DFT results

O$_8$Si$_3$Ti in Cmmm by r2SCAN-L => atomic volume 8.5 Å³/atom
Ni2B in I4/mcm, at 8 GPa by SOGGA => atomic volume 8.2 Å³/atom [experimental value: Ni2B (I4/mcm) at ambient pressure: volume 8.82 Å³/atom (diffraction)]
AlAuSSe in Pma2 by optB88-vdW => atomic volume 24.7 Å³/atom
Cu$_2$P in Fm$\bar{3}$m by OFR2 => atomic volume 13.4 Å³/atom